Simulation summary

- tetragonal ordered MnGa0.5Al0.5Ge [P4mm], -0.8% biaxial strain in the (110) plane: DFT-PBEsol volume 14.4 Å³ per atom
- hexagonal VReS4 [P-6m2], on the lattice of WReS4: DFT (LDA) net moment 0.00 μB per atom
- tetragonal Ba2CaTi3O9 [P4/mmm]: B3LYP theoretical band gap 3.57 eV
- ferroelectric lithium tantalate [R3c]: GLLB-SC (remark: doubtful) hole mass (harmonic mean over directions) 2.226 m_e
- Ba3RhNbO7 [I4mm], +1.2% biaxial strain in the (100) plane: MACE-MPA-0 (machine-learned potential) energy relative to the unstrained cell 2.729 meV/atom, mean in-plane stress, positive in tension 2.273 GPa
- SnSe (tin selenide), two-dimensional (2D) nanosheet, +2% biaxial strain in its plane: PET-OMat-S (machine-learned potential) energy relative to the unstrained cell 5.270 meV/atom, mean in-plane stress, positive in tension 0.827 N/m
- tetragonal tungsten disilicide [I4/mmm]: DFT-PBE lowest optical phonon at the zone centre (negative if imaginary) 256.9 cm⁻¹
- FeB-type manganese monoboride: DFT (LDA) volume 7.9 Å³ per atom [experiment: volume 8.59 Å³/atom (300 K, diffraction)]
- SnSi7C8 [Pm], -0.75% biaxial strain in the (001) plane: GFN1-xTB (tight binding) mean electron mass 0.58 electron masses
- rhombohedral CaB2PtO6 [R-3], +1.5% biaxial strain in the (10-10) plane: DFT-PBE volume 11.2 Å³ per atom
- 4H-zinc sulfide [P6_3mc], -2.25% biaxial strain in the (0001) plane: PET-OMat-S (machine-learned potential) energy relative to the unstrained cell 9.670 meV/atom, mean in-plane stress, positive in tension -3.492 GPa
- monoclinic ordered In0.5Al0.5BSb2 [Cm], -3% biaxial strain in the (001) plane: TPSS density of states within about 0.2 eV of the Fermi level 0.148 states/eV per atom
- rhombohedral PrFe6In3Al [R-3c]: DFT-PBE energy of formation 0.28 eV per atom
- rhombohedral Bi2RuFeO6 [R3], +1.6% biaxial strain in the (0001) plane: DFT-PBE density of states within about 0.2 eV of the Fermi level 0.732 states/eV per atom, spin polarisation near the Fermi level 25.69 %, largest spin moment on one atom 3.682 μB, energy relative to the unstrained cell 4.504 meV/atom, mean in-plane stress, positive in tension 3.520 GPa
- trigonal ordered SnMoS0.5Se3.5 [P3m1], -1.6% biaxial strain in the (11-20) plane: rev-vdW-DF2 strain normal to the (11-20) plane 1.070 %
- wurtzite ZnSe [P63mc]: DFT-PBEsol (remark: doubtful) static permittivity 10.0 [experiment: ZnSe (zincblende, F-43m): static permittivity 9.2]
- HfSi3O8 [P2], +1.5% biaxial strain in the (001) plane, other dimensions held: HSE06@PBE theoretical band gap 6.35 eV
- orthorhombic Hf3SiO8 [Pmm2], on the lattice of Hf3TiO8: DFT-PBEsol (remark: doubtful) hole mass (harmonic mean over directions) 1.128 m_e
- tetragonal TiWRu2 [P4/mmm]: DFT-PBEsol lattice constant a 2.957 Å, lattice constant c 6.547 Å, density 12.58 g/cm³, mean distance to the nearest neighbour 2.623 Å, shortest distance from W to its first shell of neighbours 2.725 Å, longest distance from W to its first shell of neighbours 3.274 Å
- 3C-SiC [F-43m], +2.4% uniaxial strain along [001], other dimensions held: GLLB-SC theoretical band gap 2.36 eV [experiment: unstrained SiC (3C, F-43m): band gap 2.36 eV (approximate)]
- orthorhombic lanthanum chromite, spins alternating (010) planes: r2SCAN+rVV10 theoretical smallest direct gap 1.908 eV [experiment: LaCrO3 (Pnma): band gap 3.21 eV (powder)]
- orthorhombic ordered W0.5Mo0.5O3 [Pmc2_1], +0.5% biaxial strain in the (001) plane: vdW-DF-C09 hole mass (harmonic mean over directions) 1.718 m_e
- tetragonal Zr2N [P4_2/mnm], -1.5% biaxial strain in the (001) plane: DFT-PBEsol lattice constant a 5.291 Å, lattice constant c 3.304 Å, density 7.054 g/cm³, mean distance to the nearest neighbour 2.211 Å, shortest distance from N to its first shell of neighbours 2.211 Å, longest distance from N to its first shell of neighbours 2.252 Å
- tetragonal ordered Mg0.25Hg0.25Zn0.5Te [P-4m2]: PBE+D3 mean electron mass 0.08 electron masses
- MoCrO6 [Amm2], +3.6% biaxial strain in the (001) plane: PBE0 theoretical smallest direct gap 3.858 eV
- monoclinic Sc4YN5 [C2/m]: SevenNet-l3i5+D3(BJ) (machine-learned potential) volume 11.9 Å³ per atom
- Ni2AuGe [Fm-3m]: MACE-MPA-0 (machine-learned potential) energy of formation -0.05 eV per atom
- tetragonal ordered Sr0.5Ca0.5RuO3 [P4/mmm], at 12 GPa: DFT-PBEsol volume 11.1 Å³ per atom
- monoclinic ordered Rb0.4K0.6Cl [C2/m], +2.4% biaxial strain in the (010) plane, other dimensions held: WC hole mass (harmonic mean over directions) 1.380 m_e, energy relative to the unstrained cell 5.125 meV/atom, mean in-plane stress, positive in tension 1.184 GPa
- cubic MnPtP [F-43m]: DFT-PBE (remark: without LO-TO splitting) top optical phonon 218 cm⁻¹
- monoclinic Ta3W2Ru5 [P2/m], +2% biaxial strain in the (001) plane, other dimensions held: MACE-MPA-0 (machine-learned potential) energy relative to the unstrained cell 23.06 meV/atom, mean in-plane stress, positive in tension 11.20 GPa
- tetragonal ordered Hg0.25Zn0.75S [P-4m2]: HSE06@PBE theoretical smallest direct gap 2.264 eV